Computed values

compound  symmetry  measured  method  result
TlSe-type In0.5Ga0.5Se  -  -  r²SCAN+rVV10  heat of formation -0.58 eV/atom
monoclinic Cd3Ga2Te6  C2  -  r2SCAN  minimum site-exchange energy of two unlike atoms 0.23 eV
Sr20Au7SbO32  I-42m  -  r²SCANh  heat of formation -2.18 eV/atom
orthorhombic CsCu5S3  -  band gap 1.41 eV (UV-vis diffuse reflectance)  HSE06  calculated band-gap energy 1.18 eV